Computed values

[GGA-PBEsol] ordered Zn0.5Cd0.5Ga2O4 (C2/m), sheared by +3.6% between the [001] and [010] axes (remark: doubtful): static dielectric constant = 13.4
[r2SCAN+D3(BJ)] NaAlH4 (Cmcm), keeping the NaGaH4 lattice: static dielectric constant = 6.0
[r2SCAN+D3(BJ)-ATM] BeHg3S4 (I-42m) (remark: doubtful): static dielectric constant = 18.8
[GGA-PBEsol] HfTiN2O (I4mm), (110)-plane biaxial strain: +1.6%, cell clamped out of plane (remark: doubtful): static dielectric constant = 29.7
[r²SCAN] CsYMgSe3 (Cmcm): static dielectric constant = 10.5
[r²SCAN] SrO3 (Aea2), sheared by +3% between the [100] and [010] axes: static dielectric constant = 9.0
[GGA-PBEsol] MgBeHg2S4 (I-42m) (remark: doubtful): static dielectric constant = 13.2
[GGA-PBEsol] RbLiHgTe2 (I-4m2) (remark: doubtful): static dielectric constant = 15.4
[r²SCAN] KNaTiF6 (P312), biaxially strained by +3% in the (10-10) plane: static dielectric constant = 5.6
[GGA-PBEsol] K2RbIrH6 (Fm-3m): static dielectric constant = 8.7
[r²SCAN] LiCdInSe3 (Cm), (001)-plane biaxial strain: +2.4%, cell clamped out of plane: static dielectric constant = 9.4
[r²SCAN] MgS (R3m): static dielectric constant = 6.3 [lab value: MgS (rock salt, Fm-3m): static permittivity = 11]
[GGA-PBEsol] orthorhombic MgSiN2 (Pna21), ε_[100] = -1.2%, uniaxial: static dielectric constant = 8.8 [lab value: unstrained MgSiN2 (Pna21): static permittivity = 10 (powder)]
[GGA-PBEsol] Ca3S2BrCl (Cm): static dielectric constant = 8.1
[GGA-PBEsol] PbB2SiO6 (R-3), keeping the PbB2GeO6 lattice: static dielectric constant = 25.2
[r2SCAN+D3(BJ)-ATM] LuHfTaO6 (P42nm): static dielectric constant = 27.4
[GGA-PBEsol] SrMgPO4F (C2/c): static dielectric constant = 11.6
[r²SCAN] MgHgZn2Te4 (I-42m): static dielectric constant = 11.8
[r2SCAN+D4] Ca2CdTeO6 (R3): static dielectric constant = 12.2
[r²SCAN] Cu2ZnHfS4 (I-42m), +1.6% biaxial strain in the (001) plane, other dimensions held: static dielectric constant = 10.2
[r²SCAN] BaZnTe2O7 (Ama2): static dielectric constant = 14.5
[r2SCAN+D3(BJ)] BaBiO2Br (I4mm): static dielectric constant = 18.5
[r²SCAN] CsYS2O8 (P-3m1): static dielectric constant = 6.1
[r²SCAN] rhombohedral Ca3SiO5 (R3m): static dielectric constant = 9.6